Computed values

## Ba₂CdWO₆ (barium cadmium tungsten oxide) (space group I4/m, no. 87), at a pressure of 6 GPa
SevenNet-l3i5 (machine-learned potential) results
remark: without LO-TO splitting
ω_max(Γ): 809 cm-1
measured: Ba2CdWO6 (Fm-3m) at ambient pressure: highest zone-centre phonon 845 cm⁻¹ (powder, Raman)

## Al₃As₄Ga₂P (space group R3m, no. 160)
GGA-PBEsol results
remark: without LO-TO splitting
ω_max(Γ): 430 cm-1

## palladium diphosphide (space group C2/c, no. 15)
PET-OMAD-S (machine-learned potential) results
remark: without LO-TO splitting
ω_max(Γ): 454 cm-1

## Hg₃S₂Se (space group R3m, no. 160)
PET-OMat-S (machine-learned potential) results
remark: without LO-TO splitting
ω_max(Γ): 257 cm-1

## nitrous oxide (space group Pnma, no. 62), at a pressure of 2 GPa
rVV10 results
remark: without LO-TO splitting
ω_max(Γ): 2241 cm-1

## TaIr₂B₄ (tantalum iridium boride) (space group Immm, no. 71)
r2SCAN meta-GGA results
remark: without LO-TO splitting
ω_max(Γ): 760 cm-1

## GeSiC (space group P3m1), at 6 GPa
PET-OMat-S (machine-learned potential) results
remark: without LO-TO splitting
ω_max(Γ): 748 cm-1

## Be3ZnSe3Te (space group Pm)
PET-OMat-S (machine-learned potential) results
remark: without LO-TO splitting
ω_max(Γ): 502 cm-1

## hafnium ditelluride (space group R3̄m, no. 166)
HSE06+D3(BJ) results
remark: without LO-TO splitting
ω_max(Γ): 195 cm-1

## ordered Hf₀.₅Zr₁.₅Cu (space group P4mm, no. 99)
r2SCAN meta-GGA results
remark: without LO-TO splitting
ω_max(Γ): 212 cm-1

## intermetallic V₃W₅ (space group Im3̄m, no. 229), (110)-plane biaxial strain: +1.5%
r2SCAN meta-GGA results
remark: without LO-TO splitting
ω_max(Γ): 301 cm-1

## ZnN2F2 (space group C2/m)
PBEsol+D3 results
remark: doubtful: the cell isn't fully relaxed; without LO-TO splitting
ω_max(Γ): 2293 cm-1

## ScTaB2 (space group Amm2)
GGA-PBEsol results
remark: without LO-TO splitting
ω_max(Γ): 718 cm-1

## intermetallic Ti₂Cd (space group I4/mmm, no. 139)
r2SCAN meta-GGA results
remark: without LO-TO splitting
ω_max(Γ): 277 cm-1

## SrIn5 (space group P6/mmm), +2.25% shear strain between [11-20] and [0001]
HSE06 hybrid DFT results
remark: without LO-TO splitting
ω_max(Γ): 128 cm-1

## HfNb3Sn2 (space group Amm2)
r2SCAN meta-GGA results
remark: without LO-TO splitting
ω_max(Γ): 210 cm-1